Simulation summary

| Formula | Space group | System | Method | Remark | Result | experimental value |
|---|---|---|---|---|---|---|
| 36H-SiC | - | biaxially strained by -2.25% in the (0001) plane | CHGNet 0.3.0 (machine-learned potential) | - | atomic volume 10.2 Å^3/atom | unstrained SiC (P3m1): volume = 10.33 Å³/atom (diffraction) |
| Cd3Mg3S2Se4 | P3m1, #156 | uniaxial strain ∥ [11-20]: -3% | DFT (r2SCAN) | - | hole conductivity effective mass (directional harmonic mean) 0.514 m_0; elastic strain energy 3.832 meV per atom; σ (uniaxial, tension positive) -1.508 GPa | - |
| PbTiGeO5 | C2/c, #15 | - | TASK | - | strong-absorption edge at α = 10 × 10⁴ cm⁻¹ 3.631 eV; reflectance R at λ = 589 nm 14.50 %; refractive index n (λ = 589 nm) 2.230; imaginary part of the refractive index at 589 nm 0.000; refractive index n (λ = 193 nm) 2.196; imaginary part of the refractive index at 193 nm 0.828 | - |
| α-SnSe | - | under +3.38% shear between [010] and [001] | r2SCAN+rVV10 | - | hole conductivity effective mass (directional harmonic mean) 0.313 m_0; elastic strain energy 3.352 meV per atom; τ 1.163 GPa | unstrained SnSe (orthorhombic, distorted NaCl, Pnma): hole mass = 0.15 m_e |
| CoPtPdCu | F-43m, #216 | - | DFT-PBEsol | - | unit cell dimension a 5.932 Å; ρ_calc 13.49 g/cm³; average nearest-neighbour interatomic distance 2.569 Å | - |
| Zr4P3O | Cmmm, #65 | under +3.6% shear between [001] and [010] | DFT (r2SCAN) | - | average nearest-neighbour interatomic distance 2.502 Å; shortest O nearest-neighbour distance 2.411 Å; first-shell O bond distance (max.) 2.509 Å | - |
| Al7As3Sb4 | R3m, #160 | - | DFT (r2SCAN) | - | unit cell dimension a 4.220 Å; lattice parameter c 72.47 Å; ρ_calc 4.015 g/cm³; average nearest-neighbour interatomic distance 2.550 Å | - |
| K5CuAs2 | R-3m, #166 | - | DFT-PBEsol | doubtful | hole conductivity effective mass (directional harmonic mean) 3.101 m_0 | - |
| Rh2AgGe | Pm-3m, #221 | - | HISS+SOC | doubtful: it includes the strain energy of another functional's geometry | energy per atom referenced to the Fm-3m atomic arrangement -61.46 meV per atom | - |
| La2Mn2O5 | Pbam, #55 | - | DFT (r2SCAN) | - | highest spin moment of any atom 3.860 Bohr magnetons | - |
| MgCd2Te3 | C2, #5 | under +4.5% shear between [100] and [010] | DFT-PBEsol | - | conduction-band effective mass 0.07 m_0 | - |
| CuGa2Te4 | P-42m, #111 | - | hybrid DFT (HSE06) | - | K_0 35 GPa | - |